First-principles data

In₃AlNP₃ in Cm, +3.6% shear strain between [001] and [010] / HSE06 / theoretical smallest direct gap: 0.164 eV
ScAgS₂ in C2 / LDA / theoretical smallest direct gap: 1.606 eV
C in Fd-3m, +1.12% shear strain between [001] and [110] / r²SCAN / theoretical smallest direct gap: 5.714 eV [expt.: unstrained C (diamond, Fd-3m): smallest direct gap 7.3 eV (Γ25'v to Γ15c)]
Pb₂SnBr₆ in R3̄m, at 1 GPa / RS-DDH / theoretical smallest direct gap: 3.329 eV
NbIrPb in F4̄3m / evGW0@PBEsol / theoretical smallest direct gap: 1.964 eV
BeZn2S3 in Imm2, at 6 GPa / DD-PBE0 / theoretical smallest direct gap: 4.515 eV
ZnIn2Te4 in R3m / HSEsol / theoretical smallest direct gap: 0.741 eV [expt.: ZnIn2Te4 (phase not stated): smallest direct gap 1.87 eV (300 K, unpolarized reflection)]
InGa₃P₂Sb₂ in Amm2, on the lattice of InGa3P2As2 / sX-LDA / theoretical smallest direct gap: 0.330 eV
Sn₂TiS₃Se₃ in P3m1 / LDA / theoretical smallest direct gap: 0.282 eV
ZnHgSe₂ in Cm, -1% uniaxial strain along [001] / HSE06 / theoretical smallest direct gap: 0.953 eV
Cs₃KAu₂P₂ in Pm, on the lattice of Cs3KAg2P2 / HSE06 / theoretical smallest direct gap: 1.364 eV
Au₂ZnSiSe₄ in I4̄ / HSE06 / theoretical smallest direct gap: 0.841 eV
SrCu2O2 in I41/amd, +1.5% biaxial strain in the (001) plane, other dimensions held / OFR2 / theoretical smallest direct gap: 1.906 eV [expt.: SrCu2O2 (I41/amd): band gap 3.2 eV (p-type)]
AcSCl in F4̄3m, +1% biaxial strain in the (111) plane, other dimensions held / HSE06 / theoretical smallest direct gap: 4.808 eV / energy relative to the unstrained cell: 2.151 meV/atom / mean in-plane stress, positive in tension: 1.229 GPa
Mg₂Sc₂S₂Se₃ in P3̄m1 / HSE06+D3 / theoretical smallest direct gap: 2.753 eV
barium zincate (BaZnO₂) in P3₁21, -3% uniaxial strain along [1-100], other dimensions held / r²SCAN / theoretical smallest direct gap: 2.896 eV
CdSc2S4 in P-42m / LDA / theoretical smallest direct gap: 2.163 eV [expt.: CdSc2S4 (spinel, Fd-3m): optical gap 2.3 eV (optical absorption)]
KAlSeTe in I212121, +2.4% uniaxial strain along [010] / PBEsol+D3(BJ) (remark: doubtful: it relaxed to a cell whose proportions differ from the given one's by over 8%) / theoretical smallest direct gap: 2.209 eV
quicklime (CaO) / DD-RSH-CAM / theoretical smallest direct gap: 7.412 eV [expt.: smallest direct gap 7.08 eV (assigned to Γ though others put the least direct gap at X, at an unstated temperature)]
LaY₃Pd₄O₁₀ in Pm, +2.4% biaxial strain in the (001) plane, other dimensions held / TASK / theoretical smallest direct gap: 1.560 eV
scandium dioxide (ScO₂) in C2/m, +3% uniaxial strain along [100] / MGGAC / theoretical smallest direct gap: 4.308 eV
Cd₅S₃Te₂ in I4̄m2 / HSE06 / theoretical smallest direct gap: 1.325 eV
ilmenite-type magnesium metagermanate, -1.5% biaxial strain in the (10-10) plane / HSE06 / theoretical smallest direct gap: 6.248 eV / energy relative to the unstrained cell: 5.058 meV/atom / mean in-plane stress, positive in tension: -5.690 GPa [expt.: unstrained MgGeO3 (Pbca): optical gap 5.68 eV (polycrystal, 295 K, diffuse reflectance)]
HgZn₂SSe₂ in Imm2 / PBE0 / theoretical smallest direct gap: 2.034 eV